Computed values

Q: What does DFT-PBE give for In4Al4P4Sb3As in R3m?
A: The calculated band gap Eg is 0.2 eV.

Q: What does MS2 give for SnPb in F-43m, No. 216?
A: The volume per atom is 38 Å^3/atom.

Q: What does MACE-MPA-0 (machine-learned potential) give for NiCoRu2 in R-3m, No. 166 (-1.2% isotropic strain within the (11-20) plane)?
A: The volume per atom is 12 Å^3/atom.

Task: estimate the PW91 result for B2 nickel monoaluminide in Pm-3m, No. 221.
Answer: density of states N(E) averaged over approximately EF ± 0.2 eV 0.421 states/eV per atom and mean Fermi velocity ⟨vF⟩ 6.984 10⁵ m/s

Q: What does PBE+SOC give for NbAlPbLaO6 in F-43m, No. 216 (at p = 10 GPa)?
A: The calculated band gap Eg is 0.0 eV.

Task: estimate the DFT (LDA) result for ordered In0.875Ga0.125As in Pm, No. 6 (-1.5% isotropic strain within the (001) plane).
Answer: longest In–X distance (X = first-shell neighbor) 2.624 Å and out-of-plane strain normal to (001) 0.941 %

Task: estimate the DFT-PBE result for MoWSe6 in P4mm.
Answer: volume per atom 38 Å^3/atom

Task: estimate the MACE-MPA-0 (machine-learned potential) result for CaCl2-type calcium bromide in Pnnm, No. 58 (+2.4% isotropic strain within the (100) plane).
Answer: volume per atom 35 Å^3/atom
Experimentally, unstrained CaBr2 (Pnnm) has a volume of 32.74 Å³/atom (diffraction).

Q: What does PBE+U give for VNiLu2O6 in P21/c, No. 14?
A: The largest local spin magnetic moment μ_spin is 1.770 μ_B.

Q: What does DFT-PBEsol give for α-sodium iridate (under uniaxial strain of -2.4% in the [010] direction)?
A: The magnetic moment per atom is 0.2 μ_B/atom.

Q: What does DFT-PBE give for MgCdZnO3 in P3m1?
A: The volume per atom is 14 Å^3/atom.

Task: estimate the DFT-PBE result for Ag5PS4Cl2 in Amm2, No. 38 (-1.6% isotropic strain within the (010) plane) (remark: doubtful).
Answer: directional harmonic mean hole mass ⟨1/mh*⟩⁻¹ 1.453 m₀

Q: What does DFT-PBE give for SnGeSi2O8 in Immm, No. 71 (remark: doubtful: it includes the strain energy of another functional's geometry)?
A: The ΔHf is -2.0 eV per atom.

Q: What does DFT-PBEsol give for Cu7Ir in P4/mmm, No. 123 (under uniaxial strain of +1.5% in the [110] direction)?
A: The volume per atom is 12 Å^3/atom.

Q: What does SCAN give for Bi in Im-3m?
A: The density of states N(E) averaged over approximately EF ± 0.2 eV is 0.621 states/eV per atom and the mean Fermi velocity ⟨vF⟩ is 14.07 10⁵ m/s.

Q: What does DFT-PBE give for Mg3SbH3 in Pm-3m, No. 221?
A: The volume per atom is 21 Å^3/atom.